| crystal | symmetry | theory | result | experiment |
|---|---|---|---|---|
| rock-salt HfN | Fm-3m | r2SCAN+rVV10 | shear modulus (isotropic average) 168 GPa; isotropic modulus of elasticity E 422 GPa; effective isotropic Poisson ratio 0.257; elastic constant C11 630 GPa; elastic constant C12 119 GPa; elastic constant C13 119 GPa | shear modulus = 202 GPa (cubic), Young's modulus = 530 GPa (fcc), Poisson's ratio = 0.25 (cubic), C11 = 679 GPa (295 K, neutron scattering), C12 = 119 GPa (rock salt) |
| zircon-type HoPO4 | - | HSEsol | shear modulus (isotropic average) 71.8 GPa; isotropic modulus of elasticity E 188 GPa; effective isotropic Poisson ratio 0.310; elastic constant C11 309 GPa; elastic constant C12 34.4 GPa; elastic constant C13 107 GPa | Young's modulus = 170 GPa (polycrystal, 98% dense), Poisson's ratio = 0.299 (polycrystal, 98% dense) |
| AlN | - | revPBE+D3 | shear modulus (isotropic average) 120 GPa; isotropic modulus of elasticity E 301 GPa; effective isotropic Poisson ratio 0.253; elastic constant C11 383 GPa; elastic constant C12 140 GPa; elastic constant C13 108 GPa | shear modulus = 127 GPa (ceramic, hot pressed, 1% porosity), Young's modulus = 350 GPa (hexagonal, ceramic, approximate), Poisson's ratio = 0.25 (ceramic, 298 K), C11 = 410 GPa, C12 = 149 GPa (wurtzite, 298 K), C13 = 99 GPa (wurtzite, 298 K) |
| jadarite NaLiHSiB3O8 | - | vdW-DF-cx | shear modulus (isotropic average) 35.5 GPa; isotropic modulus of elasticity E 87.4 GPa; effective isotropic Poisson ratio 0.233; elastic constant C11 118 GPa; elastic constant C12 27.6 GPa; elastic constant C13 11.0 GPa | - |
| PdCrO2 | R-3m, no. 166 | r2SCANh | shear modulus (isotropic average) 77.9 GPa; isotropic modulus of elasticity E 206 GPa; effective isotropic Poisson ratio 0.325; elastic constant C11 273 GPa; elastic constant C12 107 GPa; elastic constant C13 136 GPa | - |
| CaFeSi2O6 hedenbergite | - | B3LYP | shear modulus (isotropic average) 37.0 GPa; isotropic modulus of elasticity E 98.4 GPa; effective isotropic Poisson ratio 0.331; elastic constant C11 182 GPa; elastic constant C12 69.7 GPa; elastic constant C13 55.9 GPa | shear modulus = 61.8 GPa (Brillouin scattering) |
| CsCl-type TmCd | Pm-3m | RPBE | shear modulus (isotropic average) 26.8 GPa; isotropic modulus of elasticity E 69.1 GPa; effective isotropic Poisson ratio 0.289; elastic constant C11 72.5 GPa; elastic constant C12 45.7 GPa; elastic constant C13 45.7 GPa | - |
| orthorhombic NiSi | Pnma, no. 62 | vdW-DF2 | shear modulus (isotropic average) 65.1 GPa; isotropic modulus of elasticity E 166 GPa; effective isotropic Poisson ratio 0.272; elastic constant C11 206 GPa; elastic constant C12 109 GPa; elastic constant C13 76.3 GPa | NiSi (Pnma): Young's modulus = 132 GPa (average for polycrystalline thin film) |
| orthorhombic BeSiN2 | Pna21 | PBEsol | shear modulus (isotropic average) 174 GPa; isotropic modulus of elasticity E 416 GPa; effective isotropic Poisson ratio 0.197; elastic constant C11 498 GPa; elastic constant C12 126 GPa; elastic constant C13 83.1 GPa | - |
| tetragonal zircon BiVO4 | I41/amd, no. 141 | r2SCAN+D4 | shear modulus (isotropic average) 37.9 GPa; isotropic modulus of elasticity E 104 GPa; effective isotropic Poisson ratio 0.365; elastic constant C11 214 GPa; elastic constant C12 47.2 GPa; elastic constant C13 92.4 GPa | - |
| CrOCl | Pmmn, no. 59 | PBE0 | shear modulus (isotropic average) 19.0 GPa; isotropic modulus of elasticity E 46.1 GPa; effective isotropic Poisson ratio 0.214; elastic constant C11 171 GPa; elastic constant C12 28.0 GPa; elastic constant C13 1.0 GPa | - |
| AlB2-type ScB2 | - | rVV10 | shear modulus (isotropic average) 192 GPa; isotropic modulus of elasticity E 431 GPa; effective isotropic Poisson ratio 0.123; elastic constant C11 490 GPa; elastic constant C12 50.5 GPa; elastic constant C13 68.7 GPa | Young's modulus = 480 GPa (experiment quoted from Levchenko et al.) |
| tetragonal WSi2 | - | BEEF-vdW | shear modulus (isotropic average) 194 GPa; isotropic modulus of elasticity E 450 GPa; effective isotropic Poisson ratio 0.162; elastic constant C11 425 GPa; elastic constant C12 119 GPa; elastic constant C13 93.3 GPa | shear modulus = 204 GPa, Young's modulus = 438 GPa (tetragonal), Poisson's ratio = 0.14, C11 = 442.8 GPa, C12 = 121.7 GPa, C13 = 81 GPa |
| Bi2Ga4O9 | Pbam | AM05 | shear modulus (isotropic average) 51.3 GPa; isotropic modulus of elasticity E 129 GPa; effective isotropic Poisson ratio 0.260; elastic constant C11 124 GPa; elastic constant C12 64.7 GPa; elastic constant C13 51.1 GPa | - |
| V | Im-3m | HSE06+D3 | shear modulus (isotropic average) 27.8 GPa; isotropic modulus of elasticity E 79.8 GPa; effective isotropic Poisson ratio 0.435; elastic constant C11 312 GPa; elastic constant C12 152 GPa; elastic constant C13 152 GPa | shear modulus = 46.4 GPa, Young's modulus = 127.6 GPa (A2), Poisson's ratio = 0.365 (isotropic), C11 = 228 GPa (single crystal), C12 = 119 GPa (bcc) |
| alunite (KAl3(SO4)2(OH)6) | - | PBE0 | shear modulus (isotropic average) 47.0 GPa; isotropic modulus of elasticity E 110 GPa; effective isotropic Poisson ratio 0.172; elastic constant C11 180 GPa; elastic constant C12 44.3 GPa; elastic constant C13 19.2 GPa | - |
| brucite (Mg(OH)2) | - | optB88-vdW | shear modulus (isotropic average) 39.5 GPa; isotropic modulus of elasticity E 94.6 GPa; effective isotropic Poisson ratio 0.198; elastic constant C11 161 GPa; elastic constant C12 45.5 GPa; elastic constant C13 13.2 GPa | shear modulus = 35.8 GPa (Brillouin elastic constants), C11 = 156.7 GPa (brucite, trigonal, single crystal, 300 K, Brillouin scattering), C12 = 44.4 GPa (brucite (CdI2-type, trigonal), single crystal, 300 K, Brillouin spectroscopy), C13 = 12 GPa (brucite, trigonal, single crystal, 300 K, Brillouin scattering) |
| Li2B4O7 | I41cd, no. 110 | vdW-DF3-opt2 | shear modulus (isotropic average) 44.5 GPa; isotropic modulus of elasticity E 97.7 GPa; effective isotropic Poisson ratio 0.0980; elastic constant C11 130 GPa; elastic constant C12 -4.8 GPa; elastic constant C13 23.9 GPa | C11 = 135 GPa (tetragonal (4mm), single crystal), C12 = 3.57 GPa (tetragonal (4mm), single crystal), C13 = 33.5 GPa (tetragonal (4mm), single crystal) |
| cubic perovskite KMnF3 | Pm-3m, no. 221 | r2SCAN+rVV10 | shear modulus (isotropic average) 31.8 GPa; isotropic modulus of elasticity E 83.4 GPa; effective isotropic Poisson ratio 0.309; elastic constant C11 133 GPa; elastic constant C12 42.6 GPa; elastic constant C13 42.6 GPa | shear modulus = 32.5 GPa (VRH average of elastic constants of Aleksandrov et al.), Poisson's ratio = 0.294 (cubic perovskite, 298 K, Hill average of single-crystal elastic constants, ultrasonic pulse), C11 = 115.3 GPa (perovskite, 293 K, sound velocity), C12 = 40.5 GPa (cubic, single crystal, Brillouin scattering) |
| LaB6 | Pm-3m, no. 221 | AM05 | shear modulus (isotropic average) 132 GPa; isotropic modulus of elasticity E 319 GPa; effective isotropic Poisson ratio 0.205; elastic constant C11 488 GPa; elastic constant C12 25.8 GPa; elastic constant C13 25.8 GPa | Young's modulus = 400 GPa, Poisson's ratio = 0.2, C11 = 453.3 GPa (single crystal, 300 K, sound velocity), C12 = 18 GPa (single crystal, 200 K, ultrasonic) |
| rock-salt YbTe | - | r2SCAN | shear modulus (isotropic average) 31.2 GPa; isotropic modulus of elasticity E 75.0 GPa; effective isotropic Poisson ratio 0.203; elastic constant C11 110 GPa; elastic constant C12 7.9 GPa; elastic constant C13 7.9 GPa | - |
| inverse spinel MgFe2O4 | Imma, no. 74 | PBE+U | shear modulus (isotropic average) 74.7 GPa; isotropic modulus of elasticity E 194 GPa; effective isotropic Poisson ratio 0.301 | MgFe2O4 (alloy, Fd-3m): shear modulus = 80.1 GPa (ultrasonics at 300 MPa) |
| orthorhombic perovskite NaOsO3 | - | PBE | shear modulus (isotropic average) 89.8 GPa; isotropic modulus of elasticity E 225 GPa; effective isotropic Poisson ratio 0.254; elastic constant C11 267 GPa; elastic constant C12 70.1 GPa; elastic constant C13 134 GPa | - |
| rutile GeO2 | P42/mnm | rVV10 | shear modulus (isotropic average) 114 GPa; isotropic modulus of elasticity E 288 GPa; effective isotropic Poisson ratio 0.258; elastic constant C11 247 GPa; elastic constant C12 152 GPa; elastic constant C13 144 GPa | shear modulus = 150 GPa (tetragonal, isotropic average), Young's modulus = 378 GPa (tetragonal), Poisson's ratio = 0.256 (rutile, 293 K, Hill average of single-crystal elastic constants, ultrasonic pulse), C11 = 337.2 GPa (rutile structure, 298 K), C12 = 188.2 GPa (rutile structure, 298 K), C13 = 187.4 GPa (rutile structure, 298 K) |